Computed values

## In2Ga3As2Sb3 (space group Imm2)
HSE06 results
calculated smallest direct gap: 0.311 eV

## Br5P (space group Pbcm, #57)
HISS+SOC results
calculated smallest direct gap: 3.075 eV

## BeK4P2 (space group R-3m, #166), (11-20) slab, 8.3 Å film
r2SCAN+D3(BJ)-ATM results
calculated smallest direct gap: 0.640 eV

## FH2ORb (space group Pnma, #62), (010) slab, 8.3 Å film
HSE06 results
calculated smallest direct gap: 6.871 eV

## Cl2O2Pb2Zn (space group C2/m, #12), 2D sheet, 2 layers
HSE06 results
calculated smallest direct gap: 3.814 eV

## MgCd4Se2Te3 (space group Cm)
HSE06 results
calculated smallest direct gap: 1.599 eV

## CaGeSr (space group F-43m, #216), (110) slab, 10.4 Å film
HSE06 results
calculated smallest direct gap: 0.806 eV

## hexagonal BN, 2D sheet, 1 layer
LDA results
calculated smallest direct gap: 4.615 eV
lab value: BN (hexagonal (layered), P63/mmc): smallest direct gap 6.42 eV (film, 300 K, photocurrent excitation spectroscopy)